Calculated properties

| formula | space group | expt. | theory | result |
|---|---|---|---|---|
| potassium nickel oxide (K2NiO2) | No. 139 | - | DFT (PBE) | calculated minimum direct band gap 1.31 eV |
| zinc manganese selenide (ZnMnSe2) | No. 160 | - | HSE06 hybrid DFT | calculated minimum direct band gap 2.42 eV |
| LiCrS | F-43m | - | HSE06 hybrid DFT | calculated minimum direct band gap 1.25 eV; D_calc 3.08 g cm⁻³ |
| Li4(SO4)S | No. 46 | - | HSE06 hybrid DFT | calculated minimum direct band gap 5.43 eV |
| nickel platinum oxide (Ni2PtO4) | No. 65 | - | PBE+U | calculated minimum direct band gap 2.06 eV |
| Rb2MgHgBr6 | P4/m | - | HSE06 hybrid DFT | calculated minimum direct band gap 2.31 eV |
| magnesium hafnium titanium oxide (Mg2HfTiO6) | No. 146 | - | r²SCANh | calculated minimum direct band gap 5.16 eV; D_calc 5.77 g cm⁻³; decomposition energy (negative if stable) 43 meV per atom |
| cesium zinc phosphide (CsZnP) | No. 129 | - | HSE06 hybrid DFT | calculated minimum direct band gap 0.79 eV |
| CrF2 (chromous fluoride) | No. 14 | density 3.79 g/cm³ (298 K) | r²SCANh | calculated minimum direct band gap 3.01 eV; D_calc 3.84 g cm⁻³ |
| BeGeN2 | P-4m2 | BeGeN2 (Pmc21): band gap 4.9 eV (powder, diffuse reflectance) | HSE06 hybrid DFT | calculated minimum direct band gap 4.34 eV; D_calc 4.98 g cm⁻³; decomposition energy (negative if stable) 8 meV per atom |
| BaFe2(PO4)2 | P1 | BaFe2(PO4)2 (R-3): optical gap 1.5 eV (optical spectroscopy) | r²SCAN+U | calculated minimum direct band gap 3.09 eV |
| cesium potassium iron hydride (CsK2FeH6) | No. 139 | - | HSE06 hybrid DFT | calculated minimum direct band gap 3.08 eV |
| Ca2NI | No. 194 | - | HSE06 hybrid DFT | calculated minimum direct band gap 3.43 eV; D_calc 4.03 g cm⁻³; decomposition energy (negative if stable) -62 meV per atom |
| alpha-lithium alanate | - | - | r2SCAN meta-GGA | calculated minimum direct band gap 5.40 eV |
| potassium silver niobium sulfide (KAg2NbS4) | No. 40 | - | HSEsol | calculated minimum direct band gap 2.79 eV; D_calc 3.59 g cm⁻³ |
| RbNaFe2O4 | P21 | - | r2SCAN meta-GGA | calculated minimum direct band gap 2.65 eV |
| CrV3Se3S | No. 1 | - | HSE06 hybrid DFT | calculated minimum direct band gap 1.95 eV |
| CsK2CdI5 | I4/mcm | - | HSE06 hybrid DFT | calculated minimum direct band gap 3.68 eV |
| Gd2S3-type Sc2O3 | Pnma | Sc2O3 (bixbyite, Ia-3): band gap 6.3 eV; Sc2O3 (body-centred cubic, Ia-3): density 3.864 g/cm³ | HSE06 hybrid DFT | calculated minimum direct band gap 4.04 eV; D_calc 4.44 g cm⁻³; decomposition energy (negative if stable) 180 meV per atom |
| HfO2 (hafnium(IV) oxide) | No. 62 | HfO2 (phase not stated): smallest direct gap 5.9 eV | HSE06 hybrid DFT | calculated minimum direct band gap 5.76 eV |
| YP3O9 (yttrium polyphosphate) | No. 9 | - | r²SCAN0 | calculated minimum direct band gap 8.88 eV; D_calc 2.84 g cm⁻³; decomposition energy (negative if stable) 11 meV per atom |
| rubidium platinum selenide (RbPt2Se3) | No. 166 | - | HSEsol | calculated minimum direct band gap 1.75 eV; D_calc 7.46 g cm⁻³; decomposition energy (negative if stable) -43 meV per atom |
| strontium manganese oxide (SrMn4O5) | No. 2 | - | r²SCAN+U | calculated minimum direct band gap 2.10 eV |
| Li6AsF3 | No. 129 | - | HSE06 hybrid DFT | calculated minimum direct band gap 2.75 eV |
| K3AuO (potassium auride oxide) | No. 221 | - | HSE06 hybrid DFT | calculated minimum direct band gap 1.53 eV |
| lead tin fluoride (Pb2SnF6) | No. 157 | - | HSE06 hybrid DFT | calculated minimum direct band gap 3.56 eV |
| alpha-lead tin tetrafluoride | No. 129 | PbSnF4 (fluorite, Fm-3m): band gap 3.5 eV (quenched to room temperature) | HSE06 hybrid DFT | calculated minimum direct band gap 4.38 eV |
| LuGaTeO6 | No. 149 | - | r²SCANh | calculated minimum direct band gap 5.15 eV; calculated band gap with SOC 4.95 eV; D_calc 7.32 g cm⁻³; decomposition energy (negative if stable) -9 meV per atom |
| RuP3 | P-1 | - | HSE06 hybrid DFT | calculated minimum direct band gap 2.14 eV; D_calc 5.36 g cm⁻³; decomposition energy (negative if stable) -13 meV per atom |
| potassium lithium zinc selenide (KLiZnSe2) | No. 119 | - | r²SCAN+rVV10 | calculated minimum direct band gap 2.47 eV |
| TlCuS | Pnma | - | HSE06 hybrid DFT | calculated minimum direct band gap 0.85 eV |
| K2Mn2O3 | P21/c | - | r2SCAN meta-GGA | calculated minimum direct band gap 1.52 eV |